First-principles data

uranyl fluoride, Se incorporated on the F sublattice in a sheet, 1/14 substitution by HSE (remark: doubtful: the result may have an error that comes from the set-up or the analysis) -> ionization energy 8.61 eV
CoPd2Ti3 [P4/mmm], (101) surface, thickness t = 10.8 Å by r²SCAN (remark: doubtful) -> net magnetic moment 0.17 μB/atom
Fe3Nb3O11S [P1], closely spaced dopants by PBEsol+DMFT (remark: not the ground state) -> largest lasting moment of a d shell in the paramagnet 4.758 μB, largest instantaneous moment of a d shell 4.781 μB
AlPd5Zn2 [I4/mmm], (100) surface, thickness t = 8.0 Å by GGA-PBEsol -> surface energy 1.68 J/m2
Cu2LuO4 [I41/a], Cd incorporated on the Cu sublattice, 1/8 substitution by HSE (remark: doubtful: the cell isn't fully relaxed) -> density of states within about 0.4 eV of the Fermi level 0.000 states/eV per atom, net spin moment of the cell 3 μB, largest spin moment on one atom 0.707 μB
Au3LaSr [Cmcm], (001) surface, thickness t = 9.1 Å by HSEsol -> work function 3.18 eV
Ba4SbTe2Br [I4/mmm], (100) surface, 6.9 Å film by HSE -> surface energy 0.26 J/m2
Mo4Si3W2 [C2] by GGA-PBEsol -> formation energy 0.37 eV/atom
Ru6TaW [P4/mmm], neutral W antisite on the Ru site (next to 8 Ru, 2 Ta and 2 W), 32 atoms/cell by r²SCAN -> mean outward shift of the defect site's first shell of neighbours 0.024 Å, largest shift of a host atom 0.096 Å
Fe3MnSi8 [P4/mmm], As incorporated on the Si sublattice (site 1 of 4), 6.25% As-doped by MVS -> density of states within about 0.4 eV of the Fermi level 0.410 states/eV per atom, spin polarisation near the Fermi level 30.56 %, net spin moment of the cell 1.41 μB, largest spin moment on one atom 0.426 μB
AlIrMgRh [F-43m], (110) surface, thickness t = 4.3 Å by vdW-DF2 -> theoretical band gap 0.00 eV
Sc6P2As3Sb [P-1], Si substituting for As (site 1 of 2), 1 in 9 by GGA-PBEsol -> density of states within about 0.4 eV of the Fermi level 0.209 states/eV per atom
MgPdRhZn [F-43m], (110) surface, thickness t = 8.6 Å by WC (remark: doubtful) -> work function 4.44 eV
KN2Ta [I-42d], C incorporated on the N sublattice, 1/16 substitution by r²SCAN -> lattice constant a 5.841 Å, lattice constant c 8.715 Å, mean distance from the doped site to its 2 nearest neighbours 2.039 Å, change in volume per atom 1.270 %
S3Sc8Se3 [C2/m] by MACE-MPA-0 (machine-learned potential) -> bulk modulus 73 GPa
Mg2Ag3Cd3 [P-6m2] by r²SCAN -> lattice constant a 6.042 Å, lattice constant c 4.793 Å
As2BaNa4 [R-3m] by GGA-PBEsol (remark: without LO-TO splitting) -> highest zone-center phonon frequency 215 cm-1
ilmenite-type zinc metatitanate [R-3], (10-11) surface, thickness t = 12.5 Å by r²SCAN -> surface energy 1.26 J/m2
Al2In6N5P3 [Cm], neutral In vacancy (site 6 of 6), 32 atoms/cell by r²SCAN -> density of states within about 0.4 eV of the Fermi level 0.340 states/eV per atom
Pb6S5Te [C2/m] by HSE -> theoretical widest gap near the Fermi level 0.909 eV, theoretical gap between filled and empty levels 0.909 eV
Ba2GaMg2 [C2/c], neutral Ga antisite on the Mg site, 40 atoms/cell by r²SCAN -> mean outward shift of the defect site's first shell of neighbours -0.080 Å, largest shift of a host atom 0.210 Å
B1 magnesium telluride by PET-OMat-S (machine-learned potential) -> volume 26.6 Å³/atom; vs expt.: MgTe (P63mc): volume = 32.42 Å³/atom (diffraction)
Ge6Ni6Zr [P-31m], Ga incorporated on the Ge sublattice (site 2 of 3), 1/18 substitution by HSE -> density of states within about 0.4 eV of the Fermi level 0.432 states/eV per atom
Co4CuNi8 [C2/m], (100) surface, thickness t = 11.6 Å by PET-OMat-S (machine-learned potential) -> surface energy 2.56 J/m2